Simulation summary

LaYRh6Ga4 [P6/mmm]
functional: PET-OMat-S (machine-learned potential)
remark: without LO-TO splitting
highest zone-center phonon frequency: 313 cm-1

InAuSb2 [C2/m]
functional: PBE
remark: doubtful
mean Fermi velocity: 8.307 10⁵ m/s

Zr3Ti4N7 [C2/m]
functional: r2SCAN+SOC
density of states within about 0.4 eV of the Fermi level: 0.394 states/eV per atom

Zr3Si3Sb8 [P-6]
functional: HSE06
calculated band gap: 0.0 eV

CdZnO2 [P3m1], -3% uniaxial strain along [0001]
functional: WC
lowest optical phonon at the zone centre (negative if imaginary): 26.53 cm⁻¹

Si2GeSn [P-4m2], +2% (001) biaxial strain, out-of-plane dimension fixed
functional: MS2
calculated band gap: 0.6 eV

CoIrPAs [Pmm2]
functional: PBEsol
volume: 14 Å³/atom

AlBN2 [R3m], +2% biaxial strain in the (0001) plane, other dimensions held
functional: PET-OMat-S (machine-learned potential)
remark: without LO-TO splitting
highest zone-center phonon frequency: 982 cm-1

rock salt TiC
functional: PBE
density of states within about 0.2 eV of the Fermi level: 0.150 states/eV per atom
Drude plasma energy (mean over directions): 3.622 eV
resistivity times mean free path, ρλ (mean over directions): 23.12 10⁻¹⁶ Ω m²
mean Fermi velocity: 5.675 10⁵ m/s

PbZnSeTe [R3m]
functional: PBE
volume: 30 Å³/atom

WC-type VN
functional: PBE
remark: doubtful
density of states within about 0.2 eV of the Fermi level: 0.154 states/eV per atom

Nb3WO8 [P2/m], biaxial ε∥ = +1%, (001) plane
functional: r2SCAN
longest distance from Nb to its first shell of neighbours: 2.093 Å
strain normal to the (001) plane: -1.230 %

BN, sheet
functional: PBEsol
calculated smallest direct gap: 4.602 eV

Co2ZrSi2 [I4/mmm], +3% biaxial strain in the (001) plane
functional: LDA
remark: doubtful: it includes the strain energy of another functional's geometry
energy relative to the unstrained cell: 32.03 meV/atom

A-La2O3, under 3 GPa pressure
functional: vdW-DF-C09
volume: 16 Å³/atom
experimental value: La2O3 (Ia-3) at ambient pressure: volume 18.62 Å³/atom (diffraction)

PdAu [R-3m], +2.4% [1-100] uniaxial strain
functional: PBEsol
remark: doubtful: the average over energy may be far from the value at the Fermi level itself, and can even change the other way
density of states within about 0.2 eV of the Fermi level: 0.667 states/eV per atom

P2MnFeO6 [R3m]
functional: PBEsol
formation energy: -1.5 eV/atom

LiVP2O7 [P2_1]
functional: PBE+U
formation energy: -2.7 eV/atom

RuFe2Pt [P4/mmm]
functional: optB88-vdW
net magnetic moment: 0.0 μB/atom

zinc-blende SiGe [F-43m]
functional: PBEsol
bulk modulus: 81 GPa

Hf2ZrO6 [P-3m1]
functional: PBE
remark: doubtful: it includes the strain energy of another functional's geometry
formation energy: -3.5 eV/atom

rutile VO2 [P42/mnm], +2.4% biaxial strain in the (001) plane, other dimensions held
functional: PBEsol
net magnetic moment: 0.3 μB/atom

4H-Ge [P63/mmc], -1.5% biaxial strain in the (0001) plane
functional: PET-OMAD-S (machine-learned potential)
volume: 22 Å³/atom
experimental value: unstrained Ge (Fd-3m): volume 22.64 Å³/atom (298 K, diffraction)

InTe, sheet
functional: PBE+D3(BJ)
mean in-plane Young's modulus of the sheet: 40.71 N/m